orthorhombic TiAgB (Cmcm, no. 63), (100)-plane biaxial strain: -2.4% by DFT (PBEsol) (remark: without LO-TO splitting) → top zone-centre optical mode 923 cm⁻¹
L12 Pt3Sn (Pm-3m) by DFT (PBEsol) (remark: without LO-TO splitting) → top zone-centre optical mode 176 cm⁻¹
trigonal Co₂AlSi₂ (P3̄m1, no. 164), (0001)-plane biaxial strain: +3% by r2SCAN meta-GGA (remark: without LO-TO splitting) → top zone-centre optical mode 450 cm⁻¹
trigonal Pt₃Hg₂ (P3̄m1, no. 164) by r2SCAN meta-GGA (remark: without LO-TO splitting) → top zone-centre optical mode 163 cm⁻¹
NaSbSe2 (R-3m), -0.75% biaxial strain in the (11-20) plane by PET-OMat-S (machine-learned potential) (remark: without LO-TO splitting) → top zone-centre optical mode 183 cm⁻¹
monoclinic Be₂Pb₂BiSb₃ (C2, no. 5) by MACE-MPA-0 (machine-learned potential) (remark: without LO-TO splitting) → top zone-centre optical mode 452 cm⁻¹
La2CuO2 (I4/mmm) by SevenNet-l3i5 (machine-learned potential) (remark: without LO-TO splitting) → top zone-centre optical mode 433 cm⁻¹
Heusler NbCo₂Al (Fm3̄m, no. 225) by SevenNet-0 (machine-learned potential) (remark: without LO-TO splitting) → top zone-centre optical mode 225 cm⁻¹
Hf3TiIr4 (Imm2), -1.5% biaxial strain in the (100) plane by MACE-MPA-0 (machine-learned potential) (remark: without LO-TO splitting) → top zone-centre optical mode 219 cm⁻¹
monoclinic PdNb₂Se₆ (C2/m, no. 12), constrained to the PdNb₂S₆ lattice by rVV10 (remark: without LO-TO splitting) → top zone-centre optical mode 295 cm⁻¹
ZrSn2Se6 (R-3) by HSE06+D3(BJ) (remark: without LO-TO splitting) → top zone-centre optical mode 263 cm⁻¹
orthorhombic Sc₄Se₃SCl₄ (Fmm2, no. 42), (001)-plane biaxial strain: +2% by rVV10 (remark: without LO-TO splitting) → top zone-centre optical mode 302 cm⁻¹
Cs6OPo2 (P-3m1) by r2SCAN meta-GGA (remark: without LO-TO splitting) → top zone-centre optical mode 213 cm⁻¹
1T-NbTe₂, P = 1 GPa by optB88-vdW (remark: without LO-TO splitting) → top zone-centre optical mode 247 cm⁻¹ [measured: NbTe2 (monoclinic distorted 1T, C2/m) at ambient pressure: highest zone-centre phonon = 254.1 cm⁻¹ (Raman spectroscopy)]
PbSiGe6 (I-4) by r2SCAN meta-GGA (remark: without LO-TO splitting) → top zone-centre optical mode 363 cm⁻¹
zinc-blende InP (F-43m), +5.4% shear strain between [001] and [110] by DFT-LDA (remark: without LO-TO splitting) → top zone-centre optical mode 307 cm⁻¹ [measured: unstrained InP (zinc blende (B3), F-43m): highest zone-centre phonon = 306.9 cm⁻¹ (confocal micro-Raman)]
rhombohedral LaRhH₆ (R3̄m, no. 166) by r2SCAN meta-GGA (remark: without LO-TO splitting) → top zone-centre optical mode 2012 cm⁻¹
CaMn2P2 (P-3m1), +1.5% uniaxial strain along [0001] by r2SCAN meta-GGA (remark: without LO-TO splitting) → top zone-centre optical mode 350 cm⁻¹
VPd (Pmma) by rev-vdW-DF2 (remark: without LO-TO splitting) → top zone-centre optical mode 238 cm⁻¹
orthorhombic ordered AlP₀.₅As₀.₅ (Pmc2₁, no. 26), P = 4 GPa by DFT (PBEsol) (remark: without LO-TO splitting) → top zone-centre optical mode 451 cm⁻¹
rhombohedral SrAg₂PbCl₆ (R3̄, no. 148), uniaxial [11̄00] strain of +1.5%, laterally clamped by r2SCAN meta-GGA (remark: without LO-TO splitting) → top zone-centre optical mode 224 cm⁻¹
monoclinic MgAgScTe₃ (Cm, no. 8) by HSE06 hybrid DFT (remark: without LO-TO splitting) → top zone-centre optical mode 257 cm⁻¹
tetragonal ordered GeS₀.₈Te₀.₂ (I4̄m2, no. 119) by r2SCAN meta-GGA (remark: without LO-TO splitting) → top zone-centre optical mode 197 cm⁻¹
rhombohedral ordered In₀.₆Al₀.₄As₀.₂Sb₀.₈ (R3m, no. 160) by DFT (PBEsol) (remark: without LO-TO splitting) → top zone-centre optical mode 344 cm⁻¹
monoclinic TeCl₃ (Cm, no. 8) by optB88-vdW (remark: without LO-TO splitting) → top zone-centre optical mode 296 cm⁻¹
rhombohedral RbCd₂BO₃Br₂ (R32, no. 155) by DFT (PBEsol) (remark: without LO-TO splitting) → top zone-centre optical mode 1226 cm⁻¹
orthorhombic ordered PbS₀.₇₅Se₀.₂₅ (Pmmn, no. 59) by DFT (PBEsol) (remark: without LO-TO splitting) → top zone-centre optical mode 227 cm⁻¹
rhombohedral CaPdH₂ (R3̄m, no. 166) by PET-OMat-S (machine-learned potential) (remark: without LO-TO splitting) → top zone-centre optical mode 1844 cm⁻¹
orthorhombic SrLaNaSSe₂ (Cmcm, no. 63) by HSE06 hybrid DFT (remark: without LO-TO splitting) → top zone-centre optical mode 293 cm⁻¹
β-HfMo₂O₈ (C2/c, no. 15), (001)-plane biaxial strain: +2% by HSE06 hybrid DFT (remark: doubtful: the cell may not be fully relaxed; without LO-TO splitting) → top zone-centre optical mode 1077 cm⁻¹
tetragonal MoMnFeAl (P4mm, no. 99), (100)-plane biaxial strain: +3.6% by MACE-MPA-0 (machine-learned potential) (remark: without LO-TO splitting) → top zone-centre optical mode 257 cm⁻¹
rhombohedral Au₃InSnBi (R3, no. 146) by r2SCAN meta-GGA (remark: without LO-TO splitting) → top zone-centre optical mode 147 cm⁻¹